When Ca3OSi (Pnma) is measured, the volume is 20.98 Å³/atom (diffraction).
Q: What does AM05 give for cubic antiperovskite Ca3OSi?
A: The volume is 20.4 Å³/atom.